Simulation summary

HfPtSe4 [#10], (100) biaxial strain, ε = +2%
functional: PBE+D3(BJ)
cell volume per atom: 22.8 Å³ per atom

W3Mo5N8 [P-6m2], at 5 GPa
functional: MACE-MPA-0 (machine-learned potential)
cell volume per atom: 9.8 Å³ per atom

Zn4GeSiO8 [#82]
functional: MACE-MPA-0+D3(BJ) (machine-learned potential)
Voigt–Reuss–Hill shear modulus: 38.37 GPa
Young's modulus (Voigt–Reuss–Hill average): 104.4 GPa
C11: 148.2 GPa
C12: 107.8 GPa
C13: 111.5 GPa
C33: 168.7 GPa

CaZnH4 [Cmmm]
functional: DFT-PBE
formation energy from the elements: -0.10 eV/atom

vacancy-ordered double perovskite Cs2SnCl6 [#225], (001) biaxial strain, ε = -0.75%
functional: DFT-PBEsol
cell volume per atom: 30.5 Å³ per atom
experimental value: unstrained Cs2SnCl6 (Fm-3m): volume = 30.77 Å³/atom (diffraction)

Ge4S2SeTe [Pm], +3% biaxial strain in the (001) plane, other dimensions held
functional: rev-vdW-DF2
calculated bandgap energy: 0.74 eV

SnGeSi2O8 [#47]
functional: MACE-MPA-0 (machine-learned potential)
Voigt–Reuss–Hill shear modulus: 132.3 GPa
Young's modulus (Voigt–Reuss–Hill average): 330.9 GPa

Ga3PAs2 [#156]
functional: GFN1-xTB (tight binding)
Voigt–Reuss–Hill shear modulus: 30.52 GPa
Young's modulus (Voigt–Reuss–Hill average): 78.40 GPa
C11: 106.1 GPa
C12: 43.90 GPa
C13: 33.47 GPa
C33: 111.6 GPa

Ru2CoPd [#123]
functional: PET-OMat-S (machine-learned potential)
remark: without LO-TO splitting
highest optical phonon frequency at Γ: 207 cm-1

GaAl2P2As [#44], shear strain of +3% between the [001] and [100] directions
functional: DFT-PBEsol
mean nearest-neighbor separation: 2.373 Å
shortest P–X distance (X in the first shell): 2.363 Å
maximum first-shell bond length around phosphorus: 2.391 Å

TaW2MoS8 [#25]
functional: PBE+D3(BJ)
formation energy from the elements: -1.01 eV/atom

Al2NP [P3m1], at 3 GPa
functional: DFT (LDA)
cell volume per atom: 14.3 Å³ per atom

Hf2Ti5N7 [Immm]
functional: PET-OMAD-S (machine-learned potential)
Voigt–Reuss–Hill shear modulus: 147.7 GPa
Young's modulus (Voigt–Reuss–Hill average): 371.6 GPa
Poisson's ratio νH in the Hill approximation: 0.258
longitudinal sound velocity vl (polycrystalline): 7.389 km/s
polycrystalline transverse sound velocity: 4.222 km/s
Debye temperature from elastic constants: 649.7 K

ZrSnGe2O8 [Cmmm]
functional: DFT-PBE
electron effective mass m*: 0.26 mₑ

ZrTaTe4 [#164], uniaxial strain ∥ [11-20]: -0.75%
functional: rev-vdW-DF2
density of electronic states g(E) within roughly 0.2 eV on either side of the Fermi level: 0.564 states/eV per atom

rhombohedral Bi2Se3, (0001) biaxial strain, ε = +2%
functional: DFT (LDA)
cell volume per atom: 27.7 Å³ per atom
experimental value: unstrained Bi2Se3 (R-3m): volume = 28.38 Å³/atom (diffraction)

AgSbO3 [#148], in the NaSbO3 lattice
functional: DFT (LDA)
calculated bandgap energy: 0.00 eV
experimental value: AgSbO3 (R-3): optical gap = 2.5 eV (at room temperature, by spectroscopic ellipsometry, on a pressed pellet)

TiPdPt2Si3Ge [#6], ε = -2.25% along [001], all other strain components zero
functional: DFT-PBEsol
density of electronic states g(E) within roughly 0.2 eV on either side of the Fermi level: 0.522 states/eV per atom
E_strain: 6.141 meV per atom
axial stress under uniaxial loading (tensile positive): -5.663 GPa

SiCO4 [#65]
functional: PBE+D3(BJ)
electron effective mass m*: 0.48 mₑ

Sn2SSe [Pmm2], -0.5% uniaxial strain along [010]
functional: DFT (LDA)
calculated bandgap energy: 0.00 eV

CoNiSi4 [#166], ε_biax = -2.4% in the (11-20) plane, all other strains zero
functional: DFT-PBE
mean nearest-neighbor separation: 2.257 Å
shortest Si–X distance (X in the first shell): 2.224 Å
maximum first-shell bond length around silicon: 2.661 Å

Hf2InC MAX phase
functional: PW91
cell volume per atom: 17.8 Å³ per atom

InSbS3 [#160]
functional: DFT (LDA)
electron effective mass m*: 0.26 mₑ

TaVP2 [#5], (001) biaxial strain, ε = -1%
functional: DFT-r2SCAN
maximum first-shell bond length around tantalum: 2.559 Å
lattice strain perpendicular to the (001) planes: 0.440 %

TiCoSi [#189], uniaxial strain ∥ [1-100]: -2%
functional: DFT-PBEsol
a: 5.872 Å
lattice parameter c: 3.710 Å
mass density: 5.994 g/cm³
mean nearest-neighbor separation: 2.372 Å
shortest Si–X distance (X in the first shell): 2.272 Å
maximum first-shell bond length around silicon: 2.594 Å

HfV5CN5 [#156]
functional: DFT-PBE
density of electronic states g(E) within roughly 0.4 eV on either side of the Fermi level: 0.665 states/eV per atom

TaRuSe4 [P21/c]
functional: DFT-PBE
cell volume per atom: 19.9 Å³ per atom

Al6AsP2Sb3 [#8], uniaxial strain ∥ [001]: +0.8%
functional: PET-OMAD-S (machine-learned potential)
cell volume per atom: 25.0 Å³ per atom

Hg2STe [#166], at 3 GPa
functional: DFT-r2SCAN
remark: doubtful: it includes the strain energy of another functional's geometry
H − H(P4/nmm): 10.32 meV per atom

Cd2STe [P-4m2]
functional: DFT (LDA)
electron effective mass m*: 0.05 mₑ

Co2Ni3Si10 [#139], (001) biaxial strain, ε = -1.5%
functional: GFN1-xTB (tight binding)
E_strain: 1.869 meV per atom
⟨σ∥⟩ (tension positive): -0.881 GPa

NbWSn2S8 [#8], uniaxial strain ∥ [100]: +3%
functional: PBE+D3(BJ)
maximum first-shell bond length around tungsten: 2.438 Å
strain averaged over the two transverse directions: -0.570 %